First-principles data

Crystal, Symmetry, Method, Remark, Result, observed
barium zinc niobate, No. 164, r2SCANh, -, calculated lowest direct bandgap 4.44 eV; calculated band gap with SOC 4.19 eV; ρ 6.54 g/cm3; energy relative to competing phases -26 meV atom⁻¹, "density 6.511 g/cm³ (1:2 ordered hexagonal perovskite, theoretical density from lattice parameters)"
BaGa2SiS6, No. 1, HSE, -, calculated lowest direct bandgap 3.89 eV, "BaGa2SiS6 (alloy, R3): band gap 3.75 eV"
zinc platinum oxide (Zn2PtO4), No. 74, HSE, -, calculated lowest direct bandgap 2.75 eV, -
potassium copper zirconium telluride (KCuZrTe3), No. 11, HSE, -, calculated lowest direct bandgap 0.59 eV, -
CaNb3O6, Immm, r2SCAN+rVV10, -, calculated lowest direct bandgap 0.22 eV, -
Zn2SiTe4, I-42m, HSE, -, calculated lowest direct bandgap 2.37 eV, -
NaAlP2S6, P-31c, HSE, -, calculated lowest direct bandgap 3.94 eV, -
Cu2CdSnTe2S2, No. 42, HSE, -, calculated lowest direct bandgap 0.63 eV; ρ 5.46 g/cm3; energy relative to competing phases 47 meV atom⁻¹, -
scheelite SrWO4, I41/a, HSE, -, calculated lowest direct bandgap 6.05 eV, -
Bi4O7, P-1, HSE, -, calculated lowest direct bandgap 2.31 eV, band gap 1.89 eV (optical gap quoted from earlier work)
Ba2NdSbO6, R-3, HSE, 4f levels left out, calculated lowest direct bandgap 5.81 eV; calculated band gap with SOC 5.73 eV, -
La2TiO5, Pnma, HSE, -, calculated lowest direct bandgap 5.33 eV; calculated band gap with SOC 5.19 eV; ρ 5.47 g/cm3; energy relative to competing phases -38 meV atom⁻¹, "density 5500 kg/m³, or 5.5 g/cm³"